Calculated properties

- CuNi$_2$PdSc$_4$ (R$\bar{3}$m), biaxial ε$_∥$ = +0.5%, (10$\bar{1}$0) plane: MACE-MPA-0 (machine-learned potential) volume per atom 17.0 Å³ per atom
- scheelite-type SrMoO4 (I41/a): r2SCAN meta-GGA frequency of the highest optical mode at Γ in the computed cell 902.4 cm^-1
- AlAg$_2$BS$_4$ (I$\bar{4}$): DFT (PBEsol) effective mass of electrons 0.23 m_e
- MoWNbTa (F$\bar{4}$3m): DFT-LDA formation energy -0.12 eV per atom
- NiWO4 (P2/c), +1.5% biaxial strain in the (010) plane, other dimensions held: r2SCAN meta-GGA (remark: not the ground state) maximum site-projected spin moment 1.692 μ_B, strain energy 5.911 meV per atom, direction-averaged in-plane stress σ$_{ip}$ (positive for tension) 5.750 GPa [measured: NiWO4 (P2/c): ordered moment = 2.25 μB (for Ni, by neutron diffraction, on a single crystal)]
- In$_2$Al$_5$As$_4$Bi$_3$ (R3m): HSE06 hybrid DFT formation energy -0.26 eV per atom
- Si$_4$GePt$_3$ (R3): MACE-MPA-0 (machine-learned potential) C$_{11}$ 114.5 GPa, C$_{12}$ 97.63 GPa, C$_{13}$ 69.84 GPa, C$_{33}$ 118.5 GPa, C$_{44}$ -79.08 GPa
- ZnMg$_3$Ge$_2$O$_8$ (P$\bar{3}$m1): r2SCAN+rVV10 formation energy -2.32 eV per atom
- MgYTeSe (Cm): HSE06 hybrid DFT calculated VBM–CBM gap 0.00 eV
- LuSbO$_2$ (C2/m): SevenNet-0 (machine-learned potential) volume per atom 17.3 Å³ per atom
- AgSrF$_4$ (I4/mcm): PET-MAD-S 1.6 (machine-learned potential) volume per atom 15.4 Å³ per atom
- Cs2K2BeSb2 (R-3m): PET-MAD-S 1.6 (machine-learned potential) G$_{Hill}$ 3.32 GPa, E$_{VRH}$ 9.11 GPa, C$_{11}$ 17.99 GPa, C$_{12}$ 8.27 GPa, C$_{13}$ 6.44 GPa, C$_{33}$ 27.34 GPa
- FeCoS2 (P-4m2): rVV10 density of states N(E) averaged over approximately E$_F$ ± 0.4 eV 0.623 states/eV per atom, frequency of the highest optical mode at Γ in the computed cell 398.1 cm^-1, alloy formation enthalpy from the P4/nmm parent compounds FeS and CoS -36.00 meV per atom
- OsCs$_2$O$_2$F$_4$ (C2/m): SevenNet-l3i5 (machine-learned potential) volume per atom 20.1 Å³ per atom
- MoSeTe (P-3m1): rVV10 (remark: without LO-TO splitting) maximum zone-center phonon frequency (no LO-TO splitting) 270 cm^-1
- ScAl$_3$O$_6$ (R$\bar{3}$): DFT (PBEsol) volume per atom 9.7 Å³ per atom
- GaIr$_2$Sr$_2$Ge (P4mm): DFT (PBEsol) a 4.261 angstrom, unit-cell parameter c 7.491 angstrom, mass density 8.571 g/cc, average nearest-neighbor distance ⟨d$_{NN}$⟩ 2.721 angstrom
- NiZrHfS$_4$ (Cm), biaxial ε$_∥$ = +2%, (001) plane: DFT (PBEsol) (remark: without LO-TO splitting) maximum zone-center phonon frequency (no LO-TO splitting) 380 cm^-1
- Pt$_3$Ti$_2$ZrSi$_3$ (P3m1): SCAN+rVV10 formation energy -1.23 eV per atom
- chalcopyrite SnCdSb$_2$: HSE06 hybrid DFT volume per atom 34.7 Å³ per atom
- BSeCl (Amm2), [010] axis strained uniaxially by -1%: HSE06+D3 volume per atom 26.0 Å³ per atom
- LiScAgAl (F-43m): rev-vdW-DF2 lowest zone-centre optic mode frequency (negative when imaginary) 171.9 cm^-1
- InAl$_4$NPAs$_3$ (Cm): DFT (PBEsol) effective mass of electrons 0.12 m_e
- Al$_2$Mn$_2$Ge (P$\bar{3}$m1): r2SCAN meta-GGA volume per atom 15.2 Å³ per atom